{"formula": "Bi2Si3O9", "sg": "P63/m", "xc": "HSE06+SOC", "computed largest energy gap near the Fermi level [eV]": 4.899, "computed occupied-unoccupied gap [eV]": 4.899}
{"formula": "Pb₂SeO₄F₂", "sg": "C2/c", "case": "nitrogen incorporated on the oxygen sublattice (N(O)) (site 1 of 2), 1 in every 16 substituted", "xc": "DFT (PBEsol)", "remark": "doubtful", "computed largest energy gap near the Fermi level [eV]": 2.204}
{"formula": "Cs₅AuO₂Se", "sg": "P4/mmm", "case": "neutral gold-on-selenium antisite (Au(Se)), 36-atom simulation cell", "xc": "DD-r²SCANH", "computed largest energy gap near the Fermi level [eV]": 2.162, "total spin magnetic moment of the cell [μ_B]": 1, "largest atomic spin magnetic moment [μ_B]": 0.008}
{"formula": "Ga₅Al₃As₈", "sg": "R3m", "case": "silicon incorporated on the aluminum sublattice (Si(Al)) (site 2 of 3), 1 in every 9 substituted", "xc": "HSE06 hybrid DFT", "computed largest energy gap near the Fermi level [eV]": 1.432, "computed occupied-unoccupied gap [eV]": 0.000}
{"formula": "hexagonal GdInO₃", "xc": "HSE06 hybrid DFT", "computed largest energy gap near the Fermi level [eV]": 3.430, "computed occupied-unoccupied gap [eV]": 3.430, "largest atomic spin magnetic moment [μ_B]": 6.843}
{"formula": "PbB₂ZrO₆", "sg": "R3̄", "case": "gallium incorporated on the lead sublattice (Ga(Pb)), 1 in every 7 substituted", "xc": "HSEsol", "computed largest energy gap near the Fermi level [eV]": 2.500, "computed occupied-unoccupied gap [eV]": 1.410, "total spin magnetic moment of the cell [μ_B]": 1, "largest atomic spin magnetic moment [μ_B]": 0.428}
{"formula": "Mg₄Zn₃O₇", "sg": "R3", "case": "neutral oxygen vacancy defect (Vac(O)) (site 2 of 3), 28-atom simulation cell", "xc": "MGGAC", "computed largest energy gap near the Fermi level [eV]": 3.332, "computed occupied-unoccupied gap [eV]": 3.332}
{"formula": "β-cristobalite SiO₂", "sg": "I4̄2d", "case": "iron incorporated on the silicon sublattice (Fe(Si)), 1 in every 8 substituted", "xc": "DD-r²SCANH", "remark": "doubtful", "computed largest energy gap near the Fermi level [eV]": 4.232, "measured": "undoped SiO2 (amorphous): band gap = 8.9 eV (approximate)"}
{"formula": "Mg2ZnN2", "sg": "C2/m", "case": "neutral Mg-on-Zn antisite, 40-atom cell", "xc": "HSE06 hybrid DFT", "computed largest energy gap near the Fermi level [eV]": 1.667, "computed occupied-unoccupied gap [eV]": 1.667}
{"formula": "rhombohedral Cl2 K1 Tl1", "sg": "R3m", "case": "Rb substituting for K, site fraction 1/7", "xc": "LC-ωPBE", "computed largest energy gap near the Fermi level [eV]": 9.571, "computed occupied-unoccupied gap [eV]": 9.571}
{"formula": "Mg2Cd4S5Se", "sg": "Cm", "case": "neutral S vacancy (site 3 of 5), 36-atom cell", "xc": "OFR2", "computed largest energy gap near the Fermi level [eV]": 1.958, "computed occupied-unoccupied gap [eV]": 1.958}
{"formula": "Rb₂Cu₂STe", "sg": "Amm2", "case": "neutral copper-on-tellurium antisite (Cu(Te)), 36-atom simulation cell", "xc": "r²SCAN+D4", "computed largest energy gap near the Fermi level [eV]": 0.810, "computed occupied-unoccupied gap [eV]": 0.810}
{"formula": "SnGeO₄", "sg": "I4₁md", "xc": "HSE06 hybrid DFT", "computed largest energy gap near the Fermi level [eV]": 3.165, "computed occupied-unoccupied gap [eV]": 3.165}
{"formula": "M-type GdTaO4", "sg": "C2/c", "case": "Li substituting for Ta, 1 in 4", "xc": "HISS", "remark": "doubtful", "computed largest energy gap near the Fermi level [eV]": 3.487}
{"formula": "RbMg₄Sb₃", "sg": "R3̄m", "case": "neutral magnesium vacancy defect (Vac(Mg)) (4-fold site), 32-atom simulation cell", "xc": "HSE06 hybrid DFT", "computed largest energy gap near the Fermi level [eV]": 1.156, "computed occupied-unoccupied gap [eV]": 0.000}
{"formula": "Rb2K2HgP2", "sg": "R-3m", "case": "Sb substituting for P, 1 in 8", "xc": "GW (G₀W₀@PBE)", "computed largest energy gap near the Fermi level [eV]": 1.475, "computed occupied-unoccupied gap [eV]": 1.475}
{"formula": "Ag₂GeS₃", "sg": "Cmc2₁", "case": "rhenium incorporated on the germanium sublattice (Re(Ge)), with 25% rhenium", "xc": "HISS", "computed largest energy gap near the Fermi level [eV]": 1.671, "computed occupied-unoccupied gap [eV]": 1.671, "total spin magnetic moment of the cell [μ_B]": 1, "largest atomic spin magnetic moment [μ_B]": 0.565, "measured": "undoped Ag2GeS3 (Cmc21): band gap = 1.98 eV (optical absorption edge)"}
{"formula": "Zn₂SiO₅", "sg": "Imm2", "case": "boron incorporated on the silicon sublattice (B(Si)), 1 in every 4 substituted", "xc": "DD-PBE0", "computed largest energy gap near the Fermi level [eV]": 4.044, "computed occupied-unoccupied gap [eV]": 1.083, "total spin magnetic moment of the cell [μ_B]": 1, "largest atomic spin magnetic moment [μ_B]": 0.395}
{"formula": "Cs3CoCl5", "sg": "I4/mcm", "case": "neutral Cl interstitial, 36-atom cell", "xc": "HSE06 hybrid DFT", "remark": "doubtful", "computed largest energy gap near the Fermi level [eV]": 1.609}
{"formula": "Cs₂BaThS₄", "sg": "P2/m", "case": "neutral sulfur-on-thorium antisite (S(Th)), 32-atom simulation cell", "xc": "HSE06 hybrid DFT", "computed largest energy gap near the Fermi level [eV]": 1.693, "computed occupied-unoccupied gap [eV]": 1.693}
{"formula": "RbTl₂InBr₄", "sg": "P2/m", "xc": "HSE06 hybrid DFT", "computed largest energy gap near the Fermi level [eV]": 2.680, "computed occupied-unoccupied gap [eV]": 2.680}
{"formula": "ScClI₂", "sg": "C2/m", "xc": "rVV10", "computed largest energy gap near the Fermi level [eV]": 1.761, "computed occupied-unoccupied gap [eV]": 1.761}
{"formula": "La₂ZnVO₆", "sg": "R3̄", "case": "neutral lanthanum vacancy defect (Va(La)), 30-atom simulation cell", "xc": "r2SCAN meta-GGA", "computed largest energy gap near the Fermi level [eV]": 1.989, "computed occupied-unoccupied gap [eV]": 1.989}
{"formula": "rock-salt MgO", "xc": "HSE06 hybrid DFT", "computed largest energy gap near the Fermi level [eV]": 6.519, "computed occupied-unoccupied gap [eV]": 6.519, "measured": "band gap = 7.6 eV"}
{"formula": "NaC", "sg": "Immm", "case": "lithium incorporated on the sodium sublattice (Li(Na)), 1 in every 16 substituted", "xc": "r²SCAN+D3(BJ)-ATM", "computed largest energy gap near the Fermi level [eV]": 3.725, "computed occupied-unoccupied gap [eV]": 3.725}
{"formula": "Ge₂Si₃", "sg": "I4̄m2", "case": "tin incorporated on the silicon sublattice (Sn(Si)) (site 2 of 3), 1 in every 18 substituted", "xc": "DD-r²SCANH", "computed largest energy gap near the Fermi level [eV]": 0.943, "computed occupied-unoccupied gap [eV]": 0.943}
{"formula": "InAlN₂", "sg": "Pm", "case": "phosphorus incorporated on the nitrogen sublattice (P(N)) (site 3 of 8), 1 in every 16 substituted", "xc": "HSE06 hybrid DFT", "computed largest energy gap near the Fermi level [eV]": 2.114, "computed occupied-unoccupied gap [eV]": 2.114, "measured": "Al0.5In0.5N (alloy, wurtzite, P63mc): optical gap = 2.56 eV (film, sputtered on sapphire, degenerate n-type 10^20-10^21 cm-3, Burstein-Moss shifted)"}
{"formula": "Ca₃Sb₂S₄Te₂", "sg": "R3̄m", "case": "phosphorus incorporated on the sulfur sublattice (P(S)) (next to 3 Ca and 3 Sb), 1 in every 16 substituted", "xc": "DD-r²SCANH", "computed largest energy gap near the Fermi level [eV]": 1.245, "computed occupied-unoccupied gap [eV]": 0.340, "total spin magnetic moment of the cell [μ_B]": 1, "largest atomic spin magnetic moment [μ_B]": 0.227}
{"formula": "ZnN₆", "sg": "P1", "case": "neutral zinc vacancy defect (Vac(Zn)), 28-atom simulation cell", "xc": "r²SCAN+D3(BJ)-ATM", "computed largest energy gap near the Fermi level [eV]": 3.537, "computed occupied-unoccupied gap [eV]": 0.363}
{"formula": "KCd₄P₃", "sg": "R3̄m", "xc": "HSE06 hybrid DFT", "computed largest energy gap near the Fermi level [eV]": 0.661, "computed occupied-unoccupied gap [eV]": 0.661}
{"formula": "orthorhombic inverse perovskite Sr₃SiO", "case": "phosphorus incorporated on the oxygen sublattice (P(O)), with 25% phosphorus", "xc": "r²SCAN0", "remark": "doubtful", "computed largest energy gap near the Fermi level [eV]": 1.437, "total spin magnetic moment of the cell [μ_B]": 0.500, "largest atomic spin magnetic moment [μ_B]": 0.042, "measured": "Sr3SiO (Pnma): optical gap = 0.84 eV (from a Tauc plot for a direct gap, at room temperature, by diffuse reflectance, on a pressed powder)"}
{"formula": "MgPb₂S₃", "sg": "Immm", "case": "neutral sulfur-on-lead antisite (S(Pb)), 30-atom simulation cell", "xc": "HSE06 hybrid DFT", "computed largest energy gap near the Fermi level [eV]": 1.230, "computed occupied-unoccupied gap [eV]": 0.000}